compound; symmetry; system; theory; remark; result; experimental value
BaPtSn3; I4mm; -; r²SCAN; without LO-TO splitting; highest zone-center phonon frequency 167 cm⁻¹; -
tetragonal MgBeGe2P4; I-4; biaxial ε∥ = -3.6%, (001) plane; GGA-PBEsol; without LO-TO splitting; highest zone-center phonon frequency 584 cm⁻¹; -
KRbAg2O4; Amm2; at 5 GPa; r²SCAN; -; calculated band gap 1.14 eV; -
tetragonal Ga2AlPBi2; I-4m2; -; BLYP; doubtful: it includes the strain energy of another functional's geometry; formation energy -0.10 eV per atom; -
Ca2PtAu; Amm2; -; optB86b-vdW; doubtful: it includes the strain energy of another functional's geometry; formation energy -0.88 eV per atom; -
Al3PSb2; P3m1; -; DFT-LDA; -; formation energy -0.27 eV per atom; -
tetragonal Si3GeSn2; I-4m2; -; HSE; -; calculated band gap 0.86 eV; -
triclinic CuGeF6; P-1; biaxial ε∥ = -1.5%, (001) plane; sX-LDA; -; largest spin moment on one atom 0.914 μB; -
monoclinic Ag2HgZrSTe3; Cm; -; r²SCAN; -; calculated band gap 0.35 eV; -
tetragonal W3Li2; I4/mmm; -; DFT-LDA; -; density of states within about 0.4 eV of the Fermi level 0.782 states/eV per atom; -
MgZn3S2Se2; Pm; -; GGA-PBEsol; without LO-TO splitting; highest zone-center phonon frequency 348 cm⁻¹; -
rhombohedral MgGeN2; R-3m; -; HSE; -; calculated band gap 1.33 eV; MgGeN2 (Pna21): band gap 4.28 eV (film, optical transmittance)
monoclinic Rb2TlInBr4; P2/m; -; rMS-RPBEl; doubtful; hole mass (harmonic mean over directions) 3.196 m_e; -
tetragonal Ti4AgZn; P4/mmm; -; HSE; -; density of states within about 0.2 eV of the Fermi level 0.429 states/eV per atom; -
rhombohedral RbCO3; R-3c; -; SevenNet-l3i5 (machine-learned potential); -; "elastic constant C44 8.13 GPa; Poisson's ratio (Hill average) 0.360; longitudinal speed of sound in a polycrystal 3.343 km/s; transverse speed of sound in a polycrystal 1.565 km/s; elastic Debye temperature 189.0 K"; -
monoclinic Hg6Se4TeS; Cm; -; PET-OMat-S (machine-learned potential); -; volume 31.1 Å³ per atom; -
L12 TaIr3; -; at a pressure of 8 GPa; r²SCAN; -; "density of states within about 0.2 eV of the Fermi level 0.301 states/eV per atom; mean Fermi velocity 6.869 10⁵ m/s"; -
Mg2Cd2ZnS5; I-4m2; -; r²SCAN; -; mean electron effective mass 0.23 electron masses; -
orthorhombic Al3P2As; Pmm2; -; GGA-PBEsol; -; calculated smallest direct gap 1.302 eV; -
In4Bi3SbS4; P1; -; DFT-LDA; doubtful: it includes the strain energy of another functional's geometry; energy of mixing from InSbS and InBiS in the C2/m structure -0.026 meV/atom; -
monoclinic Al2S2ClBr; Cm; biaxial ε∥ = +2.4%, (010) plane; HSE06+D3; -; volume 27.9 Å³ per atom; -
4H-Ag; -; +2% biaxial strain in (0001), no Poisson relaxation; HSE; doubtful; energy relative to the unstrained cell 8.644 meV/atom; -
hexagonal WHf3Se8; P-6m2; -; rVV10; without LO-TO splitting; highest zone-center phonon frequency 244 cm⁻¹; -
orthorhombic Pt2B; Pnnm; -; HSE; -; "density of states within about 0.4 eV of the Fermi level 0.195 states/eV per atom; shear modulus (Hill average) 65.78 GPa; Young's modulus (Hill average) 181.1 GPa; highest zone-centre vibration of the computed cell 601.0 cm⁻¹; Poisson's ratio (Hill average) 0.376; longitudinal speed of sound in a polycrystal 4.400 km/s"; -